{"compound": "Al6P2AsSb3", "space_group": "P3m1", "method": "HISS", "computed widest gap in the density of states around E_F [eV]": 1.218, "computed energy gap between occupied and unoccupied states [eV]": 1.218}
{"compound": "orthorhombic Mg4La4BiSb3O2", "space_group": "#38", "method": "r2SCAN meta-GGA", "mass density [g/cm^3]": 6.294, "avg. NN distance r_NN [Å]": 2.610, "cell parameter a [Å]": 6.388, "lattice parameter b [Å]": 6.388, "cell length c [Å]": 16.28, "average distance d_avg from Sb to the 9 nearest atoms [Å]": 3.181}
{"compound": "AgCu", "space_group": "P21/m", "method": "EAM (force field)", "V/N [Å³/atom]": 14.5}
{"compound": "trigonal Pd2Ag7", "space_group": "#162", "system": "Mg_Ag (next to 10 Ag and 2 Pd), 1 in 21", "method": "r2SCAN+D3(BJ)-ATM+SOC", "remark": "doubtful: it includes the strain energy of another functional's geometry", "ΔE_sub [eV]": -0.55}
{"compound": "tetragonal Cd2SePo", "space_group": "#122", "method": "r2SCAN meta-GGA", "V/N [Å³/atom]": 33.3}
{"compound": "BaAg2GeS4", "space_group": "I222", "system": "neutral Ge vacancy, 32-atom cell", "method": "DFT (PBEsol)", "computed widest gap in the density of states around E_F [eV]": 0.562, "computed energy gap between occupied and unoccupied states [eV]": 0.000, "experiment": "undoped BaAg2GeS4 (I-42m): band gap 2.02 eV (powder, UV-Vis-NIR diffuse reflectance)"}
{"compound": "triclinic GeFCl", "space_group": "#1", "system": "V_Cl[0] (2-fold site), 36-atom cell", "method": "r2SCAN+rVV10", "computed widest gap in the density of states around E_F [eV]": 1.727, "computed energy gap between occupied and unoccupied states [eV]": 1.234}
{"compound": "monoclinic PbBiO2F", "space_group": "#11", "system": "(010) facet, 7.7 Å film", "method": "HISS", "computed band gap [eV]": 4.38}